DFT results

1. trigonal KNaAs₂Te₂O₁₂ in P-3, trigonal: r2SCAN+rVV10 calculated minimum direct band gap 3.84 eV
2. monoclinic Fe₅CoB₂ in C2/m, monoclinic: r2SCAN heat of formation -0.19 eV atom⁻¹
3. tetragonal Mn₂OI₂ in I4/mmm, tetragonal: r2SCAN+U+rVV10 atomic volume 25.0 Å³/atom
4. rhombohedral Bi₄TeS₂ in R3m, rhombohedral: r2SCAN heat of formation -0.24 eV atom⁻¹
5. tetragonal CsFeCl₄ in I4₁/a, tetragonal: r2SCAN+rVV10 largest atom-resolved magnetic moment 3.79 Bohr magnetons, saturation magnetization 0.00 T, energy gain of the FM state over the most stable alternative spin configuration -3 meV per magnetic atom
6. tetragonal Ti₂AgSi in P4/mmm, tetragonal: r2SCAN atomic volume 15.4 Å³/atom
7. monoclinic B₄CN₄ in Cm, monoclinic: PBE mass density 1.74 g/cc, E_hull (compound itself excluded from the hull) 109 meV per atom, cohesive energy per atom 7.00 eV atom⁻¹
8. hexagonal La₂NiMnO₆ in P6₃/mmc, hexagonal: r2SCAN+rVV10 atomic volume 12.4 Å³/atom
9. tetragonal Cr₂MoO₆ in P4₂/mnm, tetragonal: PBE mass density 5.26 g/cc, E_hull (compound itself excluded from the hull) 22 meV per atom, cohesive energy per atom 5.65 eV atom⁻¹
10. tetragonal Ra₂PbMoO₆ in I4/m, tetragonal: HSE06 calculated minimum direct band gap 2.36 eV
11. hexagonal GdNi₃Be₂ in P6/mmm, hexagonal: r2SCAN shear modulus 80.2 GPa, E 202 GPa
12. rhombohedral Li₃RhGe in R3m, rhombohedral: r2SCAN+rVV10 E_hull (compound itself excluded from the hull) 30 meV per atom, N(EF) 0.33 per eV per atom
13. monoclinic CoTeBr in C2/m, monoclinic: r2SCAN+rVV10 net spin moment 0.00 μ_B/atom
14. orthorhombic NiFe₂S₆ in Pnnm, orthorhombic: r2SCAN+rVV10 net spin moment 0.00 μ_B/atom
15. Rb2CrTiCl6 in C2/m: r2SCAN+U+rVV10 (remark: the magnetic order is undecided) largest atom-resolved magnetic moment 3.40 Bohr magnetons, saturation magnetization 0.00 T, energy gain of the FM state over the most stable alternative spin configuration -111.1 meV per magnetic atom
16. NaBeP in Pnma: LAK net spin moment 0.00 μ_B/atom
17. CaHgO2 in R-3m: r2SCANh calculated bandgap energy 3.70 eV
18. SiOI2 in Cmc21: r2SCAN+rVV10 heat of formation -1.32 eV atom⁻¹
19. NiTi2N3 in C2/m: r2SCAN largest atom-resolved magnetic moment 0.87 Bohr magnetons, saturation magnetization 0.00 T, energy gain of the FM state over the most stable alternative spin configuration -4 meV per magnetic atom
20. orthorhombic Li₂CO₃ in Cmc2₁, orthorhombic: HSE06 calculated minimum direct band gap 7.52 eV, mass density 2.15 g/cc, E_hull (compound itself excluded from the hull) 29 meV per atom; vs experimental value: Li2CO3 (C2/c): optical gap = 7.5 eV (roughly, between 7.1 and 7.6 eV by the onset's assumed shape, at 295 K, by reflection electron energy loss spectroscopy), density = 2.11 g/cm³ (273 K)
21. tetragonal NbCoCuAl₄ in P4/mmm, tetragonal: r2SCAN net spin moment 0.00 μ_B/atom
22. sulvanite-type Cu₃NbS₄: HSE06 calculated minimum direct band gap 3.16 eV, mass density 3.97 g/cc, E_hull (compound itself excluded from the hull) -100 meV per atom
23. tetragonal HfNbB₂ in P4/mmm, tetragonal: r2SCAN mass density 9.33 g/cc, cohesive energy per atom 6.88 eV atom⁻¹, N(EF) 0.31 per eV per atom
24. CuFe3O6 in Pc: r2SCAN heat of formation -1.40 eV atom⁻¹